Simulation summary

1. Cs3H2F in Immm, +1.5% biaxial strain in the (001) plane: PBEsol calculated energy band gap 2.65 eV
2. tetragonal AgMg₆Rh in I4/mmm: PET-OMat-S (machine-learned potential) (remark: without LO-TO splitting) highest-frequency Γ mode without LO–TO splitting 261 cm⁻¹
3. BaPtZn in P63/mmc, -1% uniaxial strain along [11-20]: vdW-DF-cx calculated energy band gap 0.00 eV
4. rhombohedral Au₆Se₆Te in R-3m: HSE06 ΔHf 0.13 eV/atom
5. trigonal As₃Ga₂In₄Sb₃ in P3m1, uniaxially strained by -0.5% along [1-100]: PET-OMat-S (machine-learned potential) volume 31.1 Å³ per atom
6. monoclinic Se₄TaTe₂Zr₂ in C2/m: PBEsol DOS within ~0.4 eV of EF 0.419 states/eV per atom, frequency of the highest optical mode at Γ in the computed cell 247.7 cm⁻¹
7. hexagonal B₂InMo₄P in P-6m2: MACE-MPA-0 (machine-learned potential) ΔHf -0.28 eV/atom
8. CuAu-ordered copper gallium sulfide in P-4m2: HSE06 volume 18.9 Å³ per atom; vs expt.: CuGaS2 (I-42d): volume 18.75 Å³/atom (diffraction)
9. trigonal Al₂GaN₃ in P3m1: PBEsol volume 10.8 Å³ per atom
10. Rb2PtC2 in P-3m1: PET-OMAD-S (machine-learned potential) ΔHf -0.02 eV/atom
11. Cs2ZrBr5I in I4mm, +1.6% biaxial strain in the (100) plane: PBEsol E_strain 1.187 meV per atom, average in-plane stress (tensile positive) 0.313 GPa
12. trigonal In₃Rh₂ in P-3m1: LDA (remark: without LO-TO splitting) highest-frequency Γ mode without LO–TO splitting 212 cm⁻¹
13. monoclinic BaBiO3 in C2/m: PBEsol wavenumber of the lowest-lying optical phonon at the Brillouin zone centre (negative if imaginary) 49.26 cm⁻¹
14. As2Se3 in P-3m1: SevenNet-l3i5+D3(BJ) (machine-learned potential) volume 23.1 Å³ per atom; vs expt.: As2Se3 (P21/c): volume 25.62 Å³/atom (diffraction)
15. AuPSe2 in P1: HSE06+D3(BJ) DOS within ~0.4 eV of EF 0.088 states/eV per atom
16. monoclinic I₄PbTl₂ in C2/m: r²SCAN volume 43.5 Å³ per atom
17. tetragonal CoPd₂Sc₃ in P4/mmm: HSE06 volume 17.5 Å³ per atom
18. rhombohedral GaInPSb in R3m, using the InGaAsSb cell parameters: HISS calculated energy band gap 0.00 eV
19. K2SrSnTe4 in I-42m: HSE06 calculated min. direct gap 1.799 eV
20. rhombohedral C₂SiTi in R3m: GLLB-SC (remark: doubtful) harmonic mean of the directional hole effective masses 1.421 m₀
21. trigonal MoS₃Sn₂Te₃ in P3m1: optB86b-vdW DOS within ~0.2 eV of EF 0.502 states/eV per atom
22. monoclinic HfS₂Se₂V in C2/m: rVV10 bulk modulus K 40 GPa
23. tetragonal BeCd₄S₅ in I-4, pressure: 2 GPa: r²SCAN wavenumber of the lowest-lying optical phonon at the Brillouin zone centre (negative if imaginary) 61.30 cm⁻¹, direction-averaged optical dielectric constant 5.456, orientationally averaged refractive index in the long-wavelength limit 2.336, birefringence (ne − no) 0.010
24. BaSrNF in R3m: PET-MAD-S 1.6 (machine-learned potential) volume 20.8 Å³ per atom